Mg₅Zr₄, (101)-cut slab, t_film ≈ 8 Å, surface ∥ parent {103}_tet by PBEsol => unit cell dimension a 9.896 Å, lattice constant b 10.70 Å, mean nearest-neighbour distance 2.949 Å, separation of the outermost nuclei along the surface normal 6.026 Å
CdCuGaS₃ (Cm, #8) by HSE06 => unit cell dimension a 12.92 Å, lattice constant b 3.866 Å, unit-cell parameter c 5.577 Å, calculated density 4.511 g cm⁻³, mean nearest-neighbour distance 2.324 Å, ∠(a, c) of the conventional cell 115.4 deg
InPd₃Sn₄Sr₂ (P4̄m2, #115) by r2SCAN => unit cell dimension a 4.547 Å, unit-cell parameter c 11.70 Å
triiron tetraoxide (Fd3̄m, #227), zirconium on the iron site (Zr_Fe) (4-fold site), 16.7% Zr-doped by PBEsol (remark: doubtful: the cells may be in different spin or electronic states, so their differences needn't come from the stated change) => unit cell dimension a 8.526 Å, change in average atomic volume 18.96 %
Co₂LaPSi (I4mm, #107), carbon on the phosphorus site (C_P), substituted fraction x = 1/5 by PBEsol => unit cell dimension a 3.854 Å, unit-cell parameter c 10.12 Å, average bond length at the dopant site (4 nearest neighbors) 1.903 Å, change in average atomic volume -1.034 %
Cr3Si-type Nb₃Pt by PBEsol => unit cell dimension a 5.132 Å [experiment: a = 5.155 Å (A15)]
2H-niobium(IV) telluride (P6₃/mmc, #194) by r2SCAN+D3(BJ) => unit cell dimension a 3.692 Å, unit-cell parameter c 13.49 Å
Ca₃O₆Ru (R3̄, #148) by r2SCAN => unit cell dimension a 9.330 Å, unit-cell parameter c 10.86 Å
La2AuSb4 (P-4m2), Sn substituting for Sb (site 2 of 3), 25% Sn by r2SCAN => unit cell dimension a 4.506 Å, unit-cell parameter c 10.07 Å, average bond length at the dopant site (8 nearest neighbors) 3.333 Å, change in average atomic volume -0.128 %
AlPt₉Ta₂ (P4/mmm, #123), titanium on the tantalum site (Ti_Ta), substituted fraction x = 1/4 by r2SCAN => unit cell dimension a 3.942 Å, unit-cell parameter c 11.80 Å, average bond length at the dopant site (12 nearest neighbors) 2.782 Å, change in average atomic volume -0.642 %
AlB2-type hafnium diboride (P6/mmm, #191) by r2SCAN => unit cell dimension a 3.133 Å, unit-cell parameter c 3.478 Å [experiment: a = 3.14, c = 3.48 Å (powder)]
LaMg₂Zn₃ (P6/mmm, #191), cadmium on the magnesium site (Cd_Mg), substituted fraction x = 1/12 by r2SCAN => unit cell dimension a 5.624 Å, unit-cell parameter c 4.453 Å, average bond length at the dopant site (6 nearest neighbors) 2.774 Å, change in average atomic volume -0.010 %
C₂Cr₄PZn (P6̄m2, #187), aluminum on the zinc site (Al_Zn), substituted fraction x = 1/4 by r2SCAN (remark: doubtful) => unit cell dimension a 2.936 Å, unit-cell parameter c 11.82 Å, average bond length at the dopant site (12 nearest neighbors) 2.822 Å, change in average atomic volume 3.756 %
Sr3CoC3N3 (P63/m) by HSE06 => unit cell dimension a 8.661 Å, unit-cell parameter c 5.401 Å, calculated density 3.784 g cm⁻³, mean nearest-neighbour distance 1.676 Å, smallest interatomic separation 1.228 Å
AuGaSe2 (Pna21) by PBEsol => unit cell dimension a 6.729 Å, lattice constant b 8.518 Å, unit-cell parameter c 6.752 Å, calculated density 7.287 g cm⁻³, mean nearest-neighbour distance 2.440 Å, smallest interatomic separation 2.434 Å
Al₂Co₂Ti (I4/mmm, #139) by r2SCAN => unit cell dimension a 2.838 Å, unit-cell parameter c 16.58 Å
2H delafossite copper aluminum dioxide, selenium on the oxygen site (Se_O), substituted fraction x = 1/16 by r2SCAN => unit cell dimension a 2.885 Å, unit-cell parameter c 11.48 Å, average bond length at the dopant site (4 nearest neighbors) 2.404 Å, change in average atomic volume 4.446 %
HfGeSi2O8 (Cmm2) by HSE06 => unit cell dimension a 6.111 Å, lattice constant b 6.323 Å, unit-cell parameter c 5.771 Å
In₃Mg₄ (P6₃/m, #176), copper on the magnesium site (Cu_Mg) (next to 9 In and 3 Mg), substituted fraction x = 1/16 by r2SCAN => unit cell dimension a 8.276 Å, unit-cell parameter c 5.313 Å, average bond length at the dopant site (12 nearest neighbors) 3.116 Å, change in average atomic volume -2.031 %
HfMg₂Sc₃ (P4/mmm, #123), indium on the magnesium site (In_Mg), substituted fraction x = 1/8 by r2SCAN => unit cell dimension a 3.249 Å, unit-cell parameter c 13.21 Å, average bond length at the dopant site (12 nearest neighbors) 3.186 Å, change in average atomic volume -0.716 %
chalcopyrite magnesium germanium diarsenide, platinum on the germanium site (Pt_Ge), substituted fraction x = 1/8 by r2SCAN => unit cell dimension a 5.987 Å, unit-cell parameter c 10.99 Å, average bond length at the dopant site (4 nearest neighbors) 2.410 Å, change in average atomic volume -0.191 %
hexagonal niobium diboride, aluminum on the boron site (Al_B), 2.78% Al-doped by r2SCAN => unit cell dimension a 3.131 Å, unit-cell parameter c 3.330 Å, average bond length at the dopant site (3 nearest neighbors) 1.998 Å, change in average atomic volume 2.056 %
ordered WGe₀.₈Si₁.₂ (I4mm, #107) by r2SCAN => unit cell dimension a 3.257 Å, unit-cell parameter c 39.77 Å
Fe₃Ga (Pm3̄n, #223), cadmium on the gallium site (Cd_Ga), substituted fraction x = 1/8 by PBEsol => unit cell dimension a 4.554 Å, average bond length at the dopant site (12 nearest neighbors) 2.622 Å, change in average atomic volume 1.716 %